Simulation summary

the RPA on formation and cohesion (on PBEsol's orbitals) gives Li2BeSiO4 in I-4, #82 a random-phase-approximation (RPA) formation energy of -2.83 eV per atom and a cohesive energy E_coh from ACFDT-RPA of 5.34 eV per atom. In the lab, AgGaTe2 (I-42d) shows a band gap of 1.15 eV. r2SCAN+rVV10 gives AgGaTe2 in P-4m2, #115 a calculated electronic band gap of 0.09 eV. DFT (r2SCAN) gives LuSCl in P2_1/c, #14 an average volume per atom of 23.2 Å³ per atom. a learned potential, on a structure that the potential relaxed and DFT didn't predicts that CsCuH2 in I4/mcm has an equilibrium volume V_0 from ML force field relaxation only (no DFT relaxation) of 20.94 Å³ per atom, a formation energy from a machine-learning potential on its own relaxed structure without DFT relaxation of -0.067 eV per atom and a MLIP energy above competing phases (MLIP-relaxed structure, no DFT relaxation) of 72 meV atom⁻¹. r2SCAN+U predicts that Cs2Mn2O3(SeO3)2 in R3m has a largest atom-resolved magnetic moment of 2.61 μB, a magnetic polarization J of 0.00 T and a FM stabilisation energy against the most favourable competing order of -61 meV per magnetic atom. hybrid DFT (HSE06) gives K2WO3S in C2/m, #12 a calculated electronic band gap of 4.64 eV. r2SCAN+U predicts that Rb4Cr2I7Br2 in Cmm2, #35 has an average volume per atom of 44.7 Å³ per atom. r2SCAN+U predicts that Fe4B6O13 in I-42m, #121 has a rigidity modulus of 76 GPa and an elastic modulus of 202 GPa.